[MACE-MPA-0 (machine-learned potential)] galena (PbS) (Fm-3m, No. 225): cell volume per atom = 27.3 Å3/atom; vs measured: volume 25.86 Å³/atom (120 K, diffraction)
[LDA] AlB₄P₅ (R3m, No. 160): DOS within ~0.2 eV of EF = 0.087 states/eV per atom
[r2SCAN] Sc₂Ru₃Al (Cmmm, No. 65): enthalpy of formation = -0.61 eV per atom
[M08-SO] GaBAs₂ (R3m, No. 160), at 7.5 GPa: theoretical energy band gap = 2.67 eV